First-principles data

With HSE, we obtain for CuZn2AlS4 (copper zinc aluminum sulfide) (space group I-42m, #121) a computed E_g of 3.1 eV.

Calculations on CaAl2Te2Se2 (space group Pnc2, #30) with PBE0 yield a computed minimum direct band gap of 3.564 eV.

With r2SCAN0, we obtain for Cs2TlInTe2 (cesium thallium indium telluride) (space group Pm, #6) (1:1 superlattice) a computed E_g of 2.5 eV.

Calculations on Ti2ZrS4Se2 (space group P3m1, #156) (lattice parameters set to Hf2ZrS4Se2 values) with HSE06+D3(BJ) yield a computed minimum direct band gap of 0.838 eV.

With GGA-PBEsol, we obtain for ScAgSn (space group Amm2) an electronic DOS in a window of about ±0.4 eV centered on the Fermi energy of 0.584 states/eV per atom and a highest Γ-point phonon frequency of the simulation cell of 224.9 cm⁻¹.

Calculations on strontium tellurate (space group P2/c, #13) with r²SCAN yield a min. optical phonon freq. at Γ (imag. as negative) of 46.11 cm⁻¹.

With GGA-PBEsol, we obtain for LaCu2InO4 (lanthanum copper indium oxide) (space group P-3m1, #164) ((0001) in-plane biaxial strain of -1.5%) a min. optical phonon freq. at Γ (imag. as negative) of 30.16 cm⁻¹.

With r²SCAN, we obtain for MgCuO2 (space group Cmme) a longest Cu–neighbour distance in the first coordination sphere of 2.056 Å.

With GGA-PBEsol, we obtain for TiTaSb (space group I4/mmm) an electronic DOS in a window of about ±0.2 eV centered on the Fermi energy of 0.624 states/eV per atom.

With HSE, we obtain for AgZn4Al2 intermetallic (space group C2/m, #12) a computed E_g of 0.0 eV.

With GGA-PBEsol, we obtain for In4Al2AsPSb4 (space group C2) (at 1 GPa) a min. optical phonon freq. at Γ (imag. as negative) of 34.32 cm⁻¹.

With HSE, we obtain for SrSn4 (space group I4/mmm) a V/N of 31 Å^3/atom. As measured, SrSn4 (Cmcm) has a volume of 28.32 Å³/atom (293 K, diffraction).